Computed values

Sc6Si2GeSe3 (C2/m, no. 12) by r²SCAN → average distance between Ge and its 6 nearest neighbours 2.703 Å, average distance between Si and its 6 nearest neighbours 2.692 Å
indium monotelluride (Fm-3m, no. 225), under uniaxial strain of -3% in the [111] direction, other dimensions fixed by HISS → theoretical E_g 0.00 eV; vs experiment: unstrained InTe (I4/mcm): band gap 0.22 eV (polycrystal, optical absorption)